We ran DFT (PBE) on wurtzite cadmium sulphide in P6₃mc, hexagonal and found that its volume is 26.0 Å³/atom. In the lab, it shows a volume of 25.12 Å³/atom (diffraction).